{"compound": "AgScTe₂", "space_group": "No. 160", "system": "neutral Te monovacancy (6-fold site), 28 atoms per supercell", "method": "DFT (PBEsol)", "calculated largest eigenvalue gap in the neighborhood of the Fermi level [eV]": 0.816, "calculated energy separation between the highest filled and lowest empty states [eV]": 0.816}
{"compound": "SrGa2S4", "space_group": "Cccm", "system": "Na substituting for Sr, 1 in 4", "method": "HSE06 hybrid DFT", "calculated largest eigenvalue gap in the neighborhood of the Fermi level [eV]": 3.726, "calculated energy separation between the highest filled and lowest empty states [eV]": 0.000, "experimental value": "undoped SrGa2S4 (orthorhombic, Fddd): band gap = 4.4 eV"}
{"compound": "Cl₆MnNi", "space_group": "No. 162", "system": "neutral Cl interstitial, 24 atoms per supercell", "method": "HSE06 hybrid DFT", "calculated largest eigenvalue gap in the neighborhood of the Fermi level [eV]": 1.860, "calculated energy separation between the highest filled and lowest empty states [eV]": 1.860, "total spin moment per cell [Bohr magnetons]": 16, "maximum local spin moment [Bohr magnetons]": 3.859}
{"compound": "La2SiO5", "space_group": "P21/c", "system": "Bi substituting for Si, 1 in 4", "method": "vdW-DF-C09", "calculated largest eigenvalue gap in the neighborhood of the Fermi level [eV]": 2.846, "calculated energy separation between the highest filled and lowest empty states [eV]": 0.438, "experimental value": "La2SiO5 (P21/c): optical gap = 4.94 eV (undoped, indirect-allowed Tauc plot, diffuse reflectance)"}
{"compound": "GaIn₄P₃Sb₂", "space_group": "No. 119", "method": "HSE06 hybrid DFT", "calculated largest eigenvalue gap in the neighborhood of the Fermi level [eV]": 0.533, "calculated energy separation between the highest filled and lowest empty states [eV]": 0.533}
{"compound": "Al₃As₂In₃P₄", "space_group": "No. 156", "method": "DD-PBE0", "calculated largest eigenvalue gap in the neighborhood of the Fermi level [eV]": 1.628, "calculated energy separation between the highest filled and lowest empty states [eV]": 1.628}
{"compound": "Si₁₁Sn", "space_group": "No. 21", "method": "HSE06 hybrid DFT", "calculated largest eigenvalue gap in the neighborhood of the Fermi level [eV]": 0.992, "calculated energy separation between the highest filled and lowest empty states [eV]": 0.992}
{"compound": "BaH2At", "space_group": "Cm", "system": "Br substituting for At (22-fold site), 1 in 8", "method": "DD-RSH-CAM", "calculated largest eigenvalue gap in the neighborhood of the Fermi level [eV]": 4.913, "calculated energy separation between the highest filled and lowest empty states [eV]": 4.913}
{"compound": "Tl2Au4S3", "space_group": "Pmmn", "method": "HISS", "calculated largest eigenvalue gap in the neighborhood of the Fermi level [eV]": 1.917, "calculated energy separation between the highest filled and lowest empty states [eV]": 1.917, "experimental value": "Tl2Au4S3 (phase not stated): band gap = 1.63 eV (direct)"}
{"compound": "BrH₂Lu", "system": "neutral H monovacancy (10-fold site) in a sheet, 32 atoms per supercell", "method": "HSE06 hybrid DFT", "calculated largest eigenvalue gap in the neighborhood of the Fermi level [eV]": 1.808, "calculated energy separation between the highest filled and lowest empty states [eV]": 0.000}
{"compound": "Hf₂O₈TiZr", "space_group": "No. 111", "system": "neutral Hf interstitial, 24 atoms per supercell", "method": "r2SCAN+D3(BJ)", "calculated largest eigenvalue gap in the neighborhood of the Fermi level [eV]": 2.644, "calculated energy separation between the highest filled and lowest empty states [eV]": 0.754}
{"compound": "SrTl2SnCl6", "space_group": "R3", "method": "r2SCAN-L", "calculated largest eigenvalue gap in the neighborhood of the Fermi level [eV]": 3.619, "calculated energy separation between the highest filled and lowest empty states [eV]": 3.619}
{"compound": "Li2HgBr4", "space_group": "P-42m", "system": "In substituting for Hg, 1 in 4", "method": "DFT (PBEsol)", "calculated largest eigenvalue gap in the neighborhood of the Fermi level [eV]": 1.702, "calculated energy separation between the highest filled and lowest empty states [eV]": 0.000}
{"compound": "PSe₄Y", "space_group": "No. 2", "system": "substitutional As impurity at the Se site (site 1 of 4), 1 out of 16", "method": "rVV10", "calculated largest eigenvalue gap in the neighborhood of the Fermi level [eV]": 0.449, "calculated energy separation between the highest filled and lowest empty states [eV]": 0.000}
{"compound": "Ca2NH", "space_group": "Fd-3m", "method": "PBEsol0", "calculated largest eigenvalue gap in the neighborhood of the Fermi level [eV]": 3.104, "calculated energy separation between the highest filled and lowest empty states [eV]": 3.104}
{"compound": "Al₂F₂K₂O₃", "space_group": "No. 12", "system": "substitutional S impurity at the O site (4-fold site), 1 out of 12", "method": "HSE06 hybrid DFT", "calculated largest eigenvalue gap in the neighborhood of the Fermi level [eV]": 5.189, "calculated energy separation between the highest filled and lowest empty states [eV]": 5.189}
{"compound": "Ca₂Ga₂O₅", "space_group": "No. 46", "system": "substitutional Al impurity at the Ga site (6-fold site), 1 out of 8", "method": "HSE06 hybrid DFT", "calculated largest eigenvalue gap in the neighborhood of the Fermi level [eV]": 4.271, "calculated energy separation between the highest filled and lowest empty states [eV]": 4.271}
{"compound": "Ga3PAs2", "space_group": "P3m1", "system": "Te substituting for P (site 2 of 2), 16.7% Te", "method": "r2SCAN meta-GGA", "calculated largest eigenvalue gap in the neighborhood of the Fermi level [eV]": 0.945, "calculated energy separation between the highest filled and lowest empty states [eV]": 0.000}
{"compound": "NaH4AsO5", "space_group": "P21/m", "method": "HISS", "calculated largest eigenvalue gap in the neighborhood of the Fermi level [eV]": 7.262, "calculated energy separation between the highest filled and lowest empty states [eV]": 7.262}
{"compound": "Cd₄Hg₃Se₃Te₄", "space_group": "No. 8", "system": "neutral Te monovacancy (site 4 of 4), 42 atoms per supercell", "method": "PBE0", "remark": "doubtful", "calculated largest eigenvalue gap in the neighborhood of the Fermi level [eV]": 1.189, "calculated energy separation between the highest filled and lowest empty states [eV]": 1.189}
{"compound": "Mg2Cd2Zn3S7", "space_group": "P1", "method": "r2SCAN meta-GGA", "calculated largest eigenvalue gap in the neighborhood of the Fermi level [eV]": 2.543, "calculated energy separation between the highest filled and lowest empty states [eV]": 2.543}
{"compound": "HgC₄N₂H₄Br₂", "space_group": "No. 12", "system": "neutral H monovacancy, 26 atoms per supercell", "method": "evGW0@r2SCAN", "calculated largest eigenvalue gap in the neighborhood of the Fermi level [eV]": 3.652, "calculated energy separation between the highest filled and lowest empty states [eV]": 3.652}
{"compound": "Ag₂CdGeS₄", "space_group": "No. 121", "system": "substitutional Mn impurity at the Ag site, 1 out of 8", "method": "HSE06 hybrid DFT", "remark": "doubtful: the moment doesn't fit the electron count, so bands are partly filled on this k-mesh", "calculated largest eigenvalue gap in the neighborhood of the Fermi level [eV]": 1.461, "calculated energy separation between the highest filled and lowest empty states [eV]": 0.000, "total spin moment per cell [Bohr magnetons]": 4.749, "maximum local spin moment [Bohr magnetons]": 4.440, "experimental value": "undoped Ag2CdGeS4 (Pna21): band gap = 2.32 eV (UV/vis/NIR diffuse reflectance)"}
{"compound": "CdZn3Se2Te2", "space_group": "Amm2", "system": "neutral Zn vacancy (site 2 of 2), 32-atom cell", "method": "HSE06 hybrid DFT", "calculated largest eigenvalue gap in the neighborhood of the Fermi level [eV]": 1.617, "calculated energy separation between the highest filled and lowest empty states [eV]": 0.000}